DFT results

| Formula | Symmetry | Theory | Result | experimental value |
|---|---|---|---|---|
| Ag-Zn-Ga compound Ag$_{5}$ZnGa$_{8}$ | I$\bar{4}$ | r2SCAN meta-GGA | L* 92; CIE 1976 a* coordinate 0.00; b* (CIELAB color) 1; C* value in CIELAB color space 1 | - |
| magnesium manganese uranium oxide (MgMnUO$_{6}$) | P4$_{2}$nm | r2SCAN+U | electron density-of-states effective mass 4.9 mₑ; N$_{C}$ (300 K) 2.7e+20 cm⁻³; energy of the next same-spin conduction band above the lowest conduction band 0.00 eV; energy of the opposite-spin conduction band minimum above the CBM 0.55 eV; hole effective mass 2.4 mₑ; density of states effective mass of holes 2.8 mₑ | - |
| BeSiSb$_{2}$ | I$\bar{4}$2d | r2SCAN+rVV10 | first-neighbor distance r(Be–Sb) 2.44 angstrom; first-neighbor distance r(Si–Sb) 2.58 angstrom | - |
| francium nickel iodide (Fr$_{2}$NiI$_{4}$) | P2$_{1}$/m | r2SCAN+U+rVV10 | net magnetic moment μ 0.0 μ_B/atom | - |
| Ca-Zn-In compound Ca$_{3}$Zn$_{4}$In$_{2}$ | C2/m | r2SCAN meta-GGA | average volume of calcium atoms by Bader partitioning 14.8 Å^3; average volume of zinc atoms by Bader partitioning 24.6 Å^3; average volume of indium atoms by Bader partitioning 32.1 Å^3 | - |
| C$_{18}$H$_{32}$MnN$_{2}$O$_{8}$P$_{2}$ | P$\bar{1}$ | r2SCAN+rVV10 | hole mass along an axis tilted 23° from [1$\bar{1}$$\bar{1}$] 21 mₑ; hole mass along an axis tilted 16° from [01$\bar{1}$] 49 mₑ | - |
| Y-Mg-Cu compound YMgCu | C2/m | r2SCAN meta-GGA | elastic modulus c$_{46}$ 2.5 GPa | - |
| Zr2ZnAs | Amm2 | r2SCAN meta-GGA | main component V$_{zz}$ of the EFG tensor at Zn -3.81 ×10²¹ V/m²; η of the EFG at Zn 0.73; magnitude of the Zn quadrupole coupling constant 11.2 MHz; Zn NQR frequency ν$_{NQR}$ (highest line) 3.11 MHz; main component V$_{zz}$ of the EFG tensor at As -4.59 ×10²¹ V/m²; η of the EFG at As 0.38 | - |
| Mn$_{2}$Sr$_{2}$O$_{4}$Se | Pnma | r2SCAN meta-GGA | main component V$_{zz}$ of the EFG tensor at Sr -10.3 ×10²¹ V/m²; η of the EFG at Sr 0.73; magnitude of the Sr quadrupole coupling constant 76.3 MHz; Sr NQR frequency ν$_{NQR}$ (highest line) 12.1 MHz; main component V$_{zz}$ of the EFG tensor at Se 7.79 ×10²¹ V/m²; η of the EFG at Se 0.10 | - |
| rubidium plutonium oxide (Rb$_{3}$PuO$_{4}$) | P2/c | r2SCAN+U | saturation magnetisation μ_0M_s 0.22 T | - |
| Tl2PbSiO4 | Pmn21 | HSE06 hybrid DFT | calculated E$_{g}$ (direct) 2.58 eV; calculated band gap with SOC 2.39 eV; calculated direct gap E$_{g}$,dir with spin-orbit coupling included 2.51 eV | - |
| Y-Au-Ga compound Y$_{2}$AuGa$_{3}$ | Fmmm | r2SCAN meta-GGA | NN Ga–Ga separation 2.47 angstrom; first-neighbor distance r(Au–Ga) 2.55 angstrom; first-neighbor distance r(Y–Ga) 3.13 angstrom; first-neighbor distance r(Y–Au) 3.14 angstrom | - |
| La-Ir compound La$_{3}$Ir$_{2}$ | R$\bar{3}$ | r2SCAN meta-GGA | cell volume per atom 27 Å3/atom | - |
| Cr-Pd-Pt compound Cr$_{2}$Pd$_{3}$Pt$_{3}$ | Pmmm | r2SCAN meta-GGA | net magnetic moment μ 0.0 μ_B/atom | - |
| magnesium vanadium cobalt antimonide (MgV$_{2}$Co$_{3}$Sb$_{3}$) | Cc | HSE06 hybrid DFT | calculated E$_{g}$ (direct) 1.34 eV; calculated band gap with SOC 1.33 eV; calculated direct gap E$_{g}$,dir with spin-orbit coupling included 1.34 eV | - |
| TiV₂AuN | P4/mmm, No. 123 | r2SCAN meta-GGA | Ti 3d PDOS at E$_{F}$ (states/eV/Ti atom) 0.54; V 3d PDOS at E$_{F}$ (states/eV/V atom) 0.52; Au 5d PDOS at E$_{F}$ (states/eV/Au atom) 0.094; N 2p PDOS at E$_{F}$ (states/eV/N atom) 0.044 | - |
| ordered CsI$_{0.75}$Cl$_{0.25}$ | Cmmm | r2SCAN+rVV10 | hole eff. mass (c direction) 2.0 mₑ; effective mass of holes in the a direction 38 mₑ | - |
| Zr-Fe-Al compound Zr$_{4}$Fe$_{5}$Al | P4/mmm | r2SCAN meta-GGA | absorptive part ε$_{2}$ of the interband dielectric function averaged from 800 to 2500 nm 42 | - |
| lanthanum rhodium telluride (LaRhTe) | P3m1 | HSE06 hybrid DFT | calculated band gap 0.0 eV | - |
| BaCoCm2O5 | Immm | r2SCAN+U | calculated band gap 2.2 eV | - |
| strontium silver sulfide (Sr$_{6}$Ag$_{2}$S) | P2$_{1}$/c | r2SCAN meta-GGA | average QTAIM charge of Sr 1.08 e; average QTAIM charge of Ag -2.42 e; average QTAIM charge of S -1.66 e | - |
| monazite LaPO$_{4}$ | - | HSE06 hybrid DFT | calculated band gap 7.5 eV | band gap = 8.7 eV |
| La-Ag-In compound La$_{3}$Ag$_{3}$In$_{8}$ | Immm | r2SCAN meta-GGA | real part of the dielectric constant at a wavelength of 633 nm -4.3; imaginary part of the dielectric constant at a wavelength of 633 nm 26 | - |
| H$_{4}$O$_{5}$S | P2$_{1}$2$_{1}$2$_{1}$ | r2SCAN+rVV10 | electron effective mass along the c axis 0.51 mₑ; effective mass of electrons along the crystallographic a axis 0.52 mₑ; effective electron mass in the b direction 0.54 mₑ | - |
| Rb3K2InI6 | C2/m | HSE06 hybrid DFT | calculated band gap 3.7 eV | - |
| europium ruthenium rhodium boride (Eu$_{2}$RuRh$_{4}$B$_{4}$) | Fmmm | r2SCAN meta-GGA | net magnetic moment μ 1.2 μ_B/atom | - |
| C$_{10}$H$_{8}$MnO$_{6}$ | C2/c | r2SCAN+rVV10 | maximum spin moment within an atomic sphere 4.06 Bohr magnetons | - |
| K2NaPaO4 | P2/m | r2SCAN meta-GGA | effective electron mass in the b direction 3.0 mₑ; electron m* at 9° relative to the c axis 8.9 mₑ | - |
| ordered In$_{0.25}$Ga$_{0.625}$Al$_{0.125}$ | P$\bar{1}$ | r2SCAN meta-GGA | In 5s PDOS at E$_{F}$ (states/eV/In atom) 0.10; In 5p PDOS at E$_{F}$ (states/eV/In atom) 0.23; Ga 4s PDOS at E$_{F}$ (states/eV/Ga atom) 0.072; Ga 4p PDOS at E$_{F}$ (states/eV/Ga atom) 0.27; Al 3p PDOS at E$_{F}$ (states/eV/Al atom) 0.20 | - |
| double perovskite CrCa$_{2}$SbO$_{6}$ | - | r2SCAN+U | saturation magnetisation μ_0M_s 0.30 T | saturation moment per atom = 0.236 μB (powder, 5 K, magnetometry) |
| La-Mg-Zn compound La$_{2}$Mg$_{16}$Zn | R3m | r2SCAN meta-GGA | modulus of rigidity (G) 31.5 GPa; tensile modulus 75.0 GPa; Poisson's ratio σ 0.19; ρ$_{calc}$ 2.64 g/cm³; hydrostatic bulk modulus 40.7 GPa; universal elastic anisotropy (A$_{U}$) 0.06 | - |
| SrAg6Ga2 | P4/mmm | r2SCAN meta-GGA | elastic modulus c$_{11}$ 98.5 GPa; elastic modulus c$_{12}$ 44.1 GPa; elastic modulus c$_{13}$ 75.3 GPa; elastic modulus c$_{33}$ 88.5 GPa; elastic modulus c$_{44}$ 46.0 GPa; elastic modulus c$_{66}$ 16.7 GPa | - |